Simulation summary

Crystal	Symmetry	Case	Theory	Remark	Volume [Å³/atom]	measured
LiSbO2	C2/c	-	vdW-DF2	-	17.2	-
V2S	P4/nmm	-	r2SCAN+D3(BJ)	-	13.8	-
Ga₃AlPAs₃	P3m1	ε_biax = +2% in the (0001) plane	AM05	-	22.9	-
ZrTi₂InB	P4/mmm	-	HISS	-	17.1	-
Pt₃Sn₂Pb	R32	-	HSE06 hybrid DFT	-	20.8	-
Cr₂O	P3̄m1	-	SevenNet-l3i5 (machine-learned potential)	not the ground state	14.8	-
zirconia	P4₂/nmc	+1% strain applied along the [100] axis	rigid-ion Morse (force field)	-	11.0	unstrained ZrO2 (P42/nmc): volume 11.16 Å³/atom (diffraction)
GePb4C	Cm	-	PET-OMAD-S (machine-learned potential)	doubtful: it relaxed to a cell whose proportions differ from the given one's by over 8%	28.2	-
YScIn₂N₄	R3̄m	under an applied pressure of 15 GPa	MACE-MPA-0 (machine-learned potential)	-	12.0	-
InAlN₂	Pmm2	-	DFT-LDA	-	12.4	-
AuBi₃O₆	P2/m	-	r2SCAN meta-GGA	-	15.5	-
NaLiAu2Pb2Te4	P2	-	PET-MAD-S 1.6 (machine-learned potential)	-	31.0	-
Li₂InAlS₂Se₂	P1	-	rev-vdW-DF2	-	23.1	-
Ti₃Pt₃Sn₂Si	P3m1	-	GGA-PBEsol	-	18.5	-
Ca₂BiIO₆	R3	-	HSE06 hybrid DFT	-	15.9	-
Sc₃S₄	I4/mmm	ε_biax = -1.6% in the (100) plane	HSE06 hybrid DFT	-	19.0	-
Rb2Cs2Zn4As3P	Cm	-	GGA-PBEsol	-	28.2	-
In2BAs2Sb	Imm2	-	r2SCAN meta-GGA	-	24.6	-
Ru₂Al₃	I4/mmm	-1% strain applied along the [100] axis	HSE06 hybrid DFT	-	13.3	-
BeMg3Te4	Cm	-0.5% uniaxial strain along [010]	r2SCAN meta-GGA	-	30.7	-
Cs2AgCl7	I4/mmm	-	PET-MAD-S 1.6+D3(BJ) (machine-learned potential)	-	30.6	-
InAl₃P₃Bi	P3m1	-	PET-OMat-S (machine-learned potential)	-	24.9	-
PoGa₂S₄	I4/m	-	GGA-PBEsol	-	23.5	-
Ag₂CdSiSe₃Te	Cm	-	PET-OMAD-S (machine-learned potential)	-	26.2	-
Al₂BAs₃	Imm2	ε_biax = +1% in the (100) plane	PET-OMat-S+D3(BJ) (machine-learned potential)	-	19.7	-
Na2CuAs	Cmcm	-2% uniaxial strain along [001]	r2SCANh	-	20.5	-
InAu2Sb	R-3m	+2.4% uniaxial strain along [1-100]	PET-OMat-S (machine-learned potential)	-	23.8	-
Zr₂PdN	R3̄m	-	DFT-LDA	-	15.1	-
CdNbAu₂	P4/mmm	-	HSE06 hybrid DFT	-	18.1	-
CaYRh2	Fm-3m	-	SevenNet-l3i5 (machine-learned potential)	-	20.1	-
MgHgZn2Te4	P-4m2	-	SevenNet-l3i5 (machine-learned potential)	-	32.6	-
HfPdAgAl	F-43m	-	HSE06 hybrid DFT	-	17.0	-